Calculated properties

[r²SCAN+D3(BJ)] GeBiTe2Se in C2, #5, biaxially strained by -1% in the (001) plane (remark: without LO-TO splitting): highest optical phonon frequency at Γ = 300 cm⁻¹
[PET-OMat-S (machine-learned potential)] TiNbC2 in R3m, #160 (remark: without LO-TO splitting): highest optical phonon frequency at Γ = 682 cm⁻¹
[PET-MAD-S 1.6 (machine-learned potential)] MgAuAs in P63mc, #186 (remark: without LO-TO splitting): highest optical phonon frequency at Γ = 221 cm⁻¹
[GGA-PBEsol] Ba2SrAg in P4/mmm, #123 (remark: without LO-TO splitting): highest optical phonon frequency at Γ = 90 cm⁻¹
[HSE06 hybrid DFT] VP in Cmcm, #63 (remark: without LO-TO splitting): highest optical phonon frequency at Γ = 494 cm⁻¹
[r2SCAN meta-GGA] SrIn2P2 in R-3m (remark: without LO-TO splitting): highest optical phonon frequency at Γ = 279 cm⁻¹
[SevenNet-0 (machine-learned potential)] CoPt8 in I4/mmm, #139, biaxially strained by +0.75% in the (001) plane (remark: without LO-TO splitting): highest optical phonon frequency at Γ = 142 cm⁻¹
[HSE06+D3] Y2CBr2 in R-3m, #166, +2.4% shear, axes [11-20] and [0001] (remark: without LO-TO splitting): highest optical phonon frequency at Γ = 523 cm⁻¹
[GGA-PBEsol] Rb2InBiI6 in R3, #146, external pressure of 2 GPa (remark: without LO-TO splitting): highest optical phonon frequency at Γ = 126 cm⁻¹
[MACE-MPA-0 (machine-learned potential)] Y2NiMg in P4/mmm, #123 (remark: without LO-TO splitting): highest optical phonon frequency at Γ = 201 cm⁻¹
[rev-vdW-DF2] InAl3P3Sb in P3m1 (remark: without LO-TO splitting): highest optical phonon frequency at Γ = 438 cm⁻¹
[HSE06 hybrid DFT] SnCdS2 in R-3m (remark: without LO-TO splitting): highest optical phonon frequency at Γ = 247 cm⁻¹
[PET-OMat-S (machine-learned potential)] TiPtCuIn in F-43m, #216 (remark: without LO-TO splitting): highest optical phonon frequency at Γ = 191 cm⁻¹
[r2SCAN meta-GGA] Al3PAs2 in I-4m2, #119 (remark: without LO-TO splitting): highest optical phonon frequency at Γ = 435 cm⁻¹
[r2SCAN meta-GGA] KRhS2 in P-3m1 (remark: without LO-TO splitting): highest optical phonon frequency at Γ = 327 cm⁻¹
[r2SCAN meta-GGA] ScTaO4 in C2/c, #15 (remark: without LO-TO splitting): highest optical phonon frequency at Γ = 822 cm⁻¹
[GGA-PBEsol] zinc-blende MgTe, biaxially strained by +0.8% in the (001) plane (remark: without LO-TO splitting): highest optical phonon frequency at Γ = 238 cm⁻¹; vs experiment: unstrained MgTe (phase not stated): zone-centre TO phonon 235 cm⁻¹ (300 K, Raman spectroscopy)
[r2SCAN meta-GGA] Sr4Sb2O in I4mm, #107, under uniaxial strain of +1% in the [001] direction (remark: without LO-TO splitting): highest optical phonon frequency at Γ = 296 cm⁻¹
[PET-MAD-S 1.6+D3(BJ) (machine-learned potential)] HgCd5S4Te2 in R3 (remark: without LO-TO splitting): highest optical phonon frequency at Γ = 276 cm⁻¹
[HSE06 hybrid DFT] SrCaMgPAs in Cmc21, #36, external pressure of 0.5 GPa (remark: without LO-TO splitting): highest optical phonon frequency at Γ = 341 cm⁻¹
[GGA-PBEsol] La4O in Pm-3m, #221, biaxially strained by -2.4% in the (110) plane (remark: without LO-TO splitting): highest optical phonon frequency at Γ = 327 cm⁻¹
[GGA-PBEsol] AgCuGa in Cc (remark: without LO-TO splitting): highest optical phonon frequency at Γ = 209 cm⁻¹
[r2SCAN meta-GGA] ordered Ba0.5Sr0.25Ca0.25O in P2/m, #10 (remark: without LO-TO splitting): highest optical phonon frequency at Γ = 438 cm⁻¹
[r2SCAN meta-GGA] GaAs (remark: without LO-TO splitting): highest optical phonon frequency at Γ = 265 cm⁻¹; vs experiment: highest zone-centre phonon 269.1 cm⁻¹ (polycrystal, 295 K, micro-Raman)
[PET-OMAD-S (machine-learned potential)] Ga6PAs5 in C222, #21 (remark: without LO-TO splitting): highest optical phonon frequency at Γ = 339 cm⁻¹
[GGA-PBEsol] LaYTl2Te3S in Pm, #6 (remark: without LO-TO splitting): highest optical phonon frequency at Γ = 216 cm⁻¹
[GGA-PBEsol] Ga2STe2 in Imm2, #44, external pressure of 6 GPa (remark: without LO-TO splitting): highest optical phonon frequency at Γ = 382 cm⁻¹
[HSEsol] infinite-layer LaNiO2 (remark: doubtful; without LO-TO splitting): highest optical phonon frequency at Γ = 573 cm⁻¹
[r²SCAN+D3(BJ)] BaBi2O4 in C2/m, #12, biaxially strained by +1.2% in the (100) plane (remark: without LO-TO splitting): highest optical phonon frequency at Γ = 669 cm⁻¹
[r2SCAN meta-GGA] Cs2CuCl in Cmcm, #63 (remark: without LO-TO splitting): highest optical phonon frequency at Γ = 212 cm⁻¹
[SevenNet-0 (machine-learned potential)] K2BiRuO6 in Fm-3m, #225 (remark: without LO-TO splitting): highest optical phonon frequency at Γ = 666 cm⁻¹
[PET-MAD-S 1.6 (machine-learned potential)] Ca3In2Al in Cmmm, #65 (remark: without LO-TO splitting): highest optical phonon frequency at Γ = 214 cm⁻¹